First-principles data

SrCa$_{7}$Mn$_{7}$TiO$_{23}$ [#1]
functional: r²SCAN+U
mean Bader effective charge Q$_{B}$ of Sr: 1.59 e
mean Bader effective charge Q$_{B}$ of Ca: 1.60 e
mean Bader effective charge Q$_{B}$ of Mn: 1.94 e
mean Bader effective charge Q$_{B}$ of Ti: 2.26 e
mean Bader effective charge Q$_{B}$ of O: -1.25 e

CsPu$_{2}$Cl$_{6}$ [#12]
functional: r²SCAN+U
net magnetic moment μ: 1.22 Bohr magnetons per atom

La$_{3}$RuAl$_{3}$Ge$_{2}$ [#189]
functional: r2SCAN meta-GGA
average volume per atom: 22.6 Å3/atom

Fe4CoPt3 [I4/mmm]
functional: r2SCAN meta-GGA
shear modulus of elasticity: 64.5 GPa
Young's modulus E: 175 GPa
Poisson's ratio: 0.36
ρ: 13.5 g/cm³
bulk modulus B: 203 GPa
Ranganathan–Ostoja-Starzewski anisotropy index: 0.45

Eu2BN2Br [R-3m]
functional: r2SCAN meta-GGA
magnitude of C$_{Q}$(B): 3.46 MHz
maximum boron nuclear quadrupole resonance (NQR) frequency: 1.73 MHz
electric field gradient V$_{zz}$ at N: -0.43 ×10²¹ V/m²
(V$_{xx}$ − V$_{yy}$)/V$_{zz}$ at the N site: 0.00
magnitude of C$_{Q}$(N): 0.212 MHz
maximum nitrogen nuclear quadrupole resonance (NQR) frequency: 0.159 MHz

MgMn6As4 [P-6m2]
functional: r2SCAN meta-GGA
enthalpy of formation: -0.39 eV atom⁻¹

C12H12Cl4N2Pd [P-1]
functional: r²SCAN+rVV10
average volume per atom: 11.3 Å3/atom
experiment: volume 11.74 Å³/atom (193 K, diffraction)

VN$_{3}$S$_{2}$Cl$_{2}$ [#2]
functional: HSE06 hybrid DFT
computed smallest direct band-gap energy E$_{g}$,dir: 1.68 eV
bandgap calculated with spin–orbit coupling (SOC): 1.57 eV